First-principles data

At the PBE+D3(BJ) level, a neutral Te-on-Se antisite (site 1 of 6) in Sb4Se3Te3 (space group Pm) (40-atom cell) shows a calculated maximum gap around the Fermi energy of 0.490 eV and a calculated ε(lowest unoccupied) − ε(highest occupied) of 0.490 eV. In the lab, undoped Sb2Se1.5Te1.5 (alloy) shows an optical gap of 0.09 eV (optical properties).

According to PBE+D3(BJ), Sb substituting for Si in Si2N2O (space group Cmc21) (1 in 12) has a calculated maximum gap around the Fermi energy of 2.274 eV and a calculated ε(lowest unoccupied) − ε(highest occupied) of 0.519 eV.

According to DFT-LDA, C on the Ge site (C_Ge) (site 3 of 4) in SiGe (space group Pmm2) (1 in 12) (remark: doubtful: the k-points may have missed a band edge, or a crossing of bands) has a calculated maximum gap around the Fermi energy of 0.319 eV and a calculated ε(lowest unoccupied) − ε(highest occupied) of 0.319 eV. Measurements on Si0.5Ge0.5 (alloy, amorphous) find an optical gap of 1.45 eV (film, hydrogenated a-Si,Ge:H, about 50 at.% Ge, glow discharge, Tauc plot).

At the rVV10 level, the neutral Sn vacancy (V_Sn) in SnGe3SSe3 (space group Pm) (32-atom cell) shows a calculated maximum gap around the Fermi energy of 0.863 eV and a calculated ε(lowest unoccupied) − ε(highest occupied) of 0.000 eV.

At the HSE06@PBE level, stishovite (SiO2) shows a calculated maximum gap around the Fermi energy of 7.515 eV and a calculated ε(lowest unoccupied) − ε(highest occupied) of 7.515 eV. In experiments on SiO2 (P42/mnm), the optical gap is 8.75 eV (single crystal, 290 K, optical absorption threshold).

At the GGA-PBE level, TaSbV2O10 (space group P4) shows a calculated maximum gap around the Fermi energy of 1.597 eV and a calculated ε(lowest unoccupied) − ε(highest occupied) of 1.597 eV.

According to LAK, a neutral Ga-on-Al antisite (site 2 of 2) in GaAl2Sb3 (space group P3m1) (24-atom cell) has a calculated maximum gap around the Fermi energy of 1.038 eV and a calculated ε(lowest unoccupied) − ε(highest occupied) of 1.038 eV.

At the GGA-PBEsol level, In on the Mo site (In_Mo) (next to 4 S and 2 Se) in a sheet of Mo2SeS3 (25% In) shows a calculated maximum gap around the Fermi energy of 0.610 eV and a calculated ε(lowest unoccupied) − ε(highest occupied) of 0.000 eV.

According to GGA-PBEsol, the neutral In vacancy (V_In) in a sheet of InS (36-atom cell) (remark: doubtful: the moment doesn't fit the electron count, so bands are partly filled on this k-mesh) has a calculated maximum gap around the Fermi energy of 1.494 eV and a calculated ε(lowest unoccupied) − ε(highest occupied) of 0.000 eV.

At the r2SCANh+D4 level, Bi substituting for Zn (next to 4 S) in Zn5S3Se2 (space group I-4m2) (1 in 25) shows a calculated maximum gap around the Fermi energy of 1.711 eV, a calculated ε(lowest unoccupied) − ε(highest occupied) of 0.856 eV, a total spin moment per cell of 1 μ_B and a maximum spin magnetic moment on a single atom of 0.214 μ_B.

At the optB88-vdW level, the neutral Se vacancy (V_Se) (site 2 of 3) in Mo2SSe3 (space group P3m1) (24-atom cell) shows a calculated maximum gap around the Fermi energy of 0.247 eV and a calculated ε(lowest unoccupied) − ε(highest occupied) of 0.247 eV.

At the HSE level, SnTiS2Se2 (space group P3m1) shows a calculated maximum gap around the Fermi energy of 0.874 eV and a calculated ε(lowest unoccupied) − ε(highest occupied) of 0.874 eV.